{"compound": "lanarkite-type Pb2MoO5", "method": "rev-vdW-DF2", "formation energy [eV per atom]": -1.76, "experimental value": "formation enthalpy -1274 kJ/mol (298.15 K, solution calorimetry)"}
{"compound": "Y3Cu2Si4", "space_group": "P-62m", "method": "DFT (r2SCAN)", "formation energy [eV per atom]": -0.79}
{"compound": "Li3RhAl2", "space_group": "P-3m1", "method": "DFT (r2SCAN)", "formation energy [eV per atom]": -0.46}
{"compound": "RbK3BH4", "space_group": "P-4m2", "system": "NSP calculation", "method": "DFT (r2SCAN)", "formation energy [eV per atom]": -0.28}
{"compound": "NaCl-type ThSb", "method": "DFT (r2SCAN)", "formation energy [eV per atom]": -1.10}
{"compound": "TlAgHfTe3", "space_group": "P21/m", "method": "DFT (r2SCAN)", "formation energy [eV per atom]": -0.64}
{"compound": "K3LiTi2O6", "space_group": "C2/m", "method": "hybrid DFT (HSE06)", "formation energy [eV per atom]": -2.42}
{"compound": "Ca2ZnH2", "space_group": "I4/mmm", "method": "r²SCAN+rVV10", "formation energy [eV per atom]": -0.43}
{"compound": "Li8BaCd", "space_group": "R3m", "method": "r²SCAN+rVV10", "formation energy [eV per atom]": -0.03}
{"compound": "Zr4PSBr4", "space_group": "P-3m1", "method": "vdW-DF3-opt2", "formation energy [eV per atom]": -1.45}
{"compound": "SrSnGeSe4", "space_group": "Ama2", "method": "r²SCAN+rVV10", "formation energy [eV per atom]": -0.93}
{"compound": "Sc2Ni2In", "space_group": "P4/mbm", "method": "DFT (r2SCAN)", "formation energy [eV per atom]": -0.53}
{"compound": "RbNaTe", "space_group": "P-62m", "method": "r²SCAN+rVV10", "formation energy [eV per atom]": -1.16}
{"compound": "CsRbBr6", "space_group": "P2_1", "method": "DFT (r2SCAN)", "formation energy [eV per atom]": -1.08}
{"compound": "Ba2ZrSi2O8", "space_group": "P4bm", "method": "DFT-PBEsol", "formation energy [eV per atom]": -3.13}
{"compound": "Pt5Zn3", "space_group": "Cmmm", "method": "DFT (r2SCAN)", "formation energy [eV per atom]": -0.50}